DFT results

| formula | symmetry | system | theory | remark | result | measured |
|---|---|---|---|---|---|---|
| Mn2RuC6N6 | P-31m | neutral Ru-on-Mn antisite, 30-atom cell, from the pure elements | PET-OMat-S (machine-learned potential) | - | defect formation energy 2.26 eV | - |
| Ta2MoVS8 | Pmm2 | - | r2SCAN+D3(BJ) | - | density of states N(E) averaged over approximately EF ± 0.4 eV 0.318 states/eV per atom; spin polarization near EF -12.61 %; maximum atom-resolved spin moment 1.303 μB | - |
| ordered Zr0.5Ti0.5GeO4 | P2 | Al incorporated on the Ge sublattice (AlGe) (site 1 of 2), 1 in 4 | DFT-HSE06 | doubtful: it includes the strain energy of another functional's geometry | substitution energy -0.88 eV | - |
| Zr5C2N3 | I4/mmm | (110) surface, 4.6 Å film | DFT (LDA) | - | E_vac − EF 2.97 eV | - |
| VHf2CN2 | P3m1 | Zr incorporated on the Hf sublattice (Zr_Hf) (next to 6 N), 1 in 8 | BEEF-vdW | doubtful: the cells may differ in a second way, such as a distortion that only some of them made, so their differences needn't come from the stated change | density of states N(E) averaged over approximately EF ± 0.4 eV 0.386 states/eV per atom | - |
| CrV5 | Cmmm | neutral vanadium vacancy defect (Va_V) (site 1 of 3), 24-atom cell, Cr-rich | DFT-HSE06 | doubtful: it includes the strain energy of another functional's geometry | defect formation energy 4.14 eV | - |
| InBaAs | Pnma | - | PET-OMat-S (machine-learned potential) | - | Voigt–Reuss–Hill shear modulus 18.26 GPa; aggregate Young's modulus Y (VRH) 46.24 GPa; Poisson's ratio (Voigt–Reuss–Hill average) 0.266; longitudinal sound velocity vl (polycrystalline) 3.241 km/s; transverse acoustic velocity vT in polycrystalline form 1.830 km/s; ΘD (elastic) 188.6 K | - |
| Zr2Ti2CrN5 | I4mm | (110) surface, 4.4 Å film | PBEsol+DMFT | not the ground state | maximum long-time d-shell magnetic moment in the paramagnetic phase 3.617 μB; maximum equal-time d-shell moment 3.781 μB | - |
| NiPd2Co2 | R3m | - | DFT-PBEsol | - | lowest Γ-point phonon frequency excluding acoustic modes (imaginary reported as negative) 68.47 cm^-1 | - |
| lanthanum aluminum germanide | P6_3/mmc | Si incorporated on the Al sublattice (SiAl), 1 in 12 | DFT-PBEsol | - | density of states N(E) averaged over approximately EF ± 0.4 eV 0.425 states/eV per atom | - |
| Sn3IrLa3Ge2 | P-62m | - | PET-OMat-S (machine-learned potential) | without LO-TO splitting | maximum zone-center phonon frequency (no LO-TO splitting) 161 cm^-1 | - |
| NbCuIn2 | P4/mmm | neutral Nb vacancy, 32-atom cell | DFT-PBEsol | - | density of states N(E) averaged over approximately EF ± 0.4 eV 0.358 states/eV per atom | - |
| Al5RuSc | P4/mmm | Au incorporated on the Ru sublattice (AuRu), 1 in 4 | WC | - | density of states N(E) averaged over approximately EF ± 0.4 eV 0.335 states/eV per atom | - |
| Ag2ZnCl4 | I-4 | Au substituting for Zn, 1 in 5 | evGW0@r2SCAN | - | calculated widest band gap in the vicinity of the Fermi level 2.348 eV; calculated HOMO-LUMO energy gap ΔEHL 1.593 eV | - |
| YSc2N | R-3m | - | DFT-PBEsol | without LO-TO splitting | maximum zone-center phonon frequency (no LO-TO splitting) 441 cm^-1 | - |
| rock-salt CaO | Fm-3m | Br substituting for O, 1 in 16 | DFT-r2SCAN | doubtful: the moment doesn't fit the electron count, so bands are partly filled on this k-mesh | calculated widest band gap in the vicinity of the Fermi level 3.992 eV; calculated HOMO-LUMO energy gap ΔEHL 0.000 eV | undoped CaO (Fm-3m): band gap 7.0 eV |